First-principles data

When unstrained B6P (R-3m) is measured, the band gap is 3.35 eV. B6P (space group R-3m) (+2% biaxial strain in the (10-10) plane, other dimensions held) was studied in HSE06@PBE, where its calculated band-gap energy equals 3.17 eV.
In the lab, TlBr (CsCl type, Pm-3m) shows a band gap of 2.68 eV (indirect). TlBr (space group F-43m) was studied in GW (G0W0 from PBE), where its calculated band-gap energy equals 4.77 eV.
Within GLLB-SC, GeSi5 (space group Pmma) (-2.4% uniaxial strain along [010]) (remark: doubtful: the k-points may have missed a band edge, or a crossing of bands) is found to have a calculated band-gap energy of 0.67 eV.
Experiment gives LiBr (Fm-3m) a band gap of 7.6 eV. LiBr (lithium bromide) (space group P63/mmc, no. 194) was studied in GW (G0W0 from PBE), where its calculated band-gap energy equals 7.02 eV.
Within PBE0, Ba4GeBr4 (space group P-43m) is found to have a calculated band-gap energy of 1.18 eV.
Within PBEsol, α-quartz-type beryllium fluoride is found to have a calculated band-gap energy of 8.37 eV.
Within HSE06@PBE, HfPtS4 (space group P2/m) (+0.75% biaxial strain in the (100) plane) is found to have a calculated band-gap energy of 1.42 eV.
Within GW (G0W0 from PBE), SbVBr8 (space group P2, no. 3) (-4.5% equibiaxial strain in (010)) (remark: doubtful: the step to a band edge, which was taken from another method's bands, may not hold here) is found to have a calculated band-gap energy of 1.08 eV.
Within MS2, LuSbO3 (space group R-3) is found to have a calculated band-gap energy of 3.12 eV.
Within PBE+D3(BJ), TaSn2Te6 (space group P-3m1, no. 164) is found to have a calculated band-gap energy of 0.00 eV.
In the lab, PbTe (cubic, Fm-3m) at ambient pressure shows a band gap of 0.31 eV (298 K). Within PBE, B1 lead telluride (3 GPa) is found to have a calculated band-gap energy of 0.57 eV.
PdSn4 (space group Ccce, no. 68) (using the AuSn4 cell parameters) was studied in r²SCAN, where its calculated band-gap energy equals 0.00 eV.